We ran SG4 on Be3Hg5S7Se (P3m1, #156) and found that its volume is 21 Å³/atom.
We ran DFT (PBEsol) on Zn4SeSTe2 (Aem2, #39) and found that its volume is 24 Å³/atom.
When Zr2V2Si3 (C2/m) is calculated with DFT (PBEsol), the volume is 16 Å³/atom.
We ran SevenNet-0+D3(BJ) (machine-learned potential) on InAl4N2P3 (R3m) (+1% biaxial strain in the (0001) plane) and found that its volume is 17 Å³/atom.
We ran rSCAN on scheelite-type potassium tetraoxotechnetate(VII) and found that its volume is 17 Å³/atom. Experiment gives it a volume of 16.99 Å³/atom (diffraction).
We ran PET-OMat-S+D3(BJ) (machine-learned potential) on Mg2Ga2S5 (P-3m1, #164) (-1% (0001) biaxial strain) and found that its volume is 20 Å³/atom.
We ran r2SCAN meta-GGA on Y2Pd4In3 (P-3m1, #164) and found that its volume is 20 Å³/atom.
We ran PET-OMAD-S (machine-learned potential) on ordered Ga0.4Al0.6As (Cm, #8) and found that its volume is 23 Å³/atom.
When In7P3As3Sb (Imm2, #44) is calculated with PET-OMAD-S (machine-learned potential), the volume is 28 Å³/atom.
When Au2CdSiSe3Te (Cm, #8) (P = 0.5 GPa) is calculated with DFT (PBEsol), the volume is 25 Å³/atom.
When C4H4Cl2HgN2 (C2/c, #15) is calculated with r2SCAN+D3(BJ), the volume is 13 Å³/atom.
When TaNb2SiC4 (P3m1) (P3m1 order with 30% unlike pairs) is calculated with DFT (PBEsol), the volume is 13 Å³/atom.
When tin monocarbide (P63mc, #186) is calculated with SevenNet-0 (machine-learned potential), the volume is 16 Å³/atom.
When Cd2HgZnS4 (R3m) is calculated with r2SCAN meta-GGA, the volume is 24 Å³/atom.
When RbAlSe2O8 (P-3m1, #164) is calculated with r2SCAN meta-GGA, the volume is 16 Å³/atom.
When CdHg2ZnTe4 (R3m, #160) is calculated with r2SCAN meta-GGA, the volume is 27 Å³/atom.
When HfW4Se10 (P-3m1, #164) is calculated with r2SCAN+rVV10, the volume is 22 Å³/atom.
We ran r2SCAN+D3(BJ) on Hf2TaS5Te (Cm, #8) and found that its volume is 23 Å³/atom.
When AlB2-type zirconium boride (P6/mmm, #191) ([1-100] axis strained uniaxially by -3%) is calculated with HSE06 hybrid DFT, the volume is 10 Å³/atom. As measured, unstrained ZrB2 (P6/mmm) has a volume of 10.18 Å³/atom (diffraction).
When Sr4N2FCl (R-3m, #166) is calculated with HSE06 hybrid DFT, the volume is 21 Å³/atom.
When C7H8O2Te (P-1, #2) is calculated with r2SCAN+D3(BJ), the volume is 11 Å³/atom.
When In2Ga2AlSb5 (C2221) (-0.5% biaxial strain in the (001) plane) is calculated with PET-OMat-S (machine-learned potential), the volume is 32 Å³/atom.
When Ta3Rh (Cmcm, #63) is calculated with HSE06 hybrid DFT, the volume is 17 Å³/atom.
When Rh2Al3 (P-3m1, #164) is calculated with PET-OMat-S (machine-learned potential), the volume is 16 Å³/atom.
When AuRhS2 (P63/mmc, #194) is calculated with SevenNet-0 (machine-learned potential), the volume is 20 Å³/atom.
When SrAg6As2 (P4/mmm, #123) is calculated with r2SCAN meta-GGA, the volume is 20 Å³/atom.
When LaIBr (P21/m) is calculated with rev-vdW-DF2, the volume is 37 Å³/atom.
We ran HSEsol on Rb2SI4 (I4/mmm, #139) and found that its volume is 45 Å³/atom.
We ran DFT (PBEsol) on Al3Ga3N5As (P3m1, #156) and found that its volume is 13 Å³/atom.
When Ca2Hf2S3O3 (Fmm2, #42) is calculated with r2SCAN meta-GGA, the volume is 18 Å³/atom.
We ran r2SCAN meta-GGA on L10 FeNi (P = 8 GPa) and found that its volume is 11 Å³/atom. As measured, FeNi (P4/mmm) at ambient pressure has a volume of 11.49 Å³/atom (diffraction).
We ran DFT (PBEsol) on Mn2Rh3Ge (P-3m1, #164) and found that its volume is 13 Å³/atom.